Formula  Space group  Case  Theory  Result  experimental value
hexagonal boron phosphide (BP)  P63/mmc, hexagonal  2D sheet, 1 monolayer  rev-vdW-DF2  cleavage energy 0.35 J/m2  -
tetragonal magnesium arsenide (Mg3As2)  P42/nmc, tetragonal  neutral vacancy on the As sublattice (site 2 of 3), 40-atom supercell, Mg-rich conditions  PET-OMat-S (machine-learned potential)  formation energy 1.35 eV  -
orthorhombic AuCuSn2  Imm2, orthorhombic  -  PET-MAD-S 1.6 (machine-learned potential)  formation energy -0.05 eV/atom  -
rhombohedral ScInAl2O6  R3, rhombohedral  -  MACE-MPA-0 (machine-learned potential)  shear modulus (Hill average) 91.13 GPa; Young's modulus (Hill average) 235.7 GPa; elastic constant C11 340.4 GPa; elastic constant C12 150.8 GPa; elastic constant C13 112.6 GPa; elastic constant C33 287.3 GPa  -
monoclinic Mg2Cd3O5  Cm, monoclinic  -  LDA  volume 14.0 Å³/atom  -
orthorhombic CdZnO2(100) surface  Pmn21, orthorhombic  film thickness 5.1 Å  PBEsol  calculated band gap 1.02 eV  -
ZrSiO4  P2  -  r2SCAN  volume 16.8 Å³/atom  ZrSiO4 (I41/amd): volume 10.95 Å³/atom (diffraction)
rhombohedral ZrTaB2  R-3m, rhombohedral  neutral vacancy on the Ta sublattice, 28 atoms per supercell, pure elements as reference  PET-OMat-S (machine-learned potential)  formation energy 7.50 eV  -